Computed values

PBE run on SnSi5Ge6 [#8] finished: average volume per atom = 23.1 Å^3/atom
PBE0 run on Ga3InO6 [#146] finished: calculated E_g^dir = 4.356 eV; vs measured: In0.5Ga1.5O3 (alloy, monoclinic beta-Ga2O3 type (dominant), C2/m): band gap 4.55 eV (film)
LDA run on TiVSi [#160], under 6 GPa pressure finished: DOS near E_F (about ±0.4 eV) = 0.919 states/eV per atom
HSE06@PBE run on W3Se5S, nanosheet, biaxial in-plane strain ε = +0.5% (remark: doubtful) finished: CBM depth below vacuum = 3.06 eV
PBE+D3(BJ) run on AgAlTe2 [#38] finished: DOS near E_F (about ±0.2 eV) = 0.240 states/eV per atom, average electron speed at the Fermi level = 9.097 10⁵ m/s
r2SCAN run on CrHfCN [#8] finished: average volume per atom = 10.6 Å^3/atom
r2SCAN run on Zn4S3Se [P3m1], +0.5% biaxial strain in the (11-20) plane finished: calculated E_g^dir = 2.169 eV
r2SCAN run on fcc Al, under 4.5 GPa pressure finished: DOS near E_F (about ±0.2 eV) = 0.330 states/eV per atom, average electron speed at the Fermi level = 15.52 10⁵ m/s, temperature of fusion (T_fus) = 1394 K; vs measured: Al (A1, Fm-3m) at ambient pressure: melting point 933 K (approximate)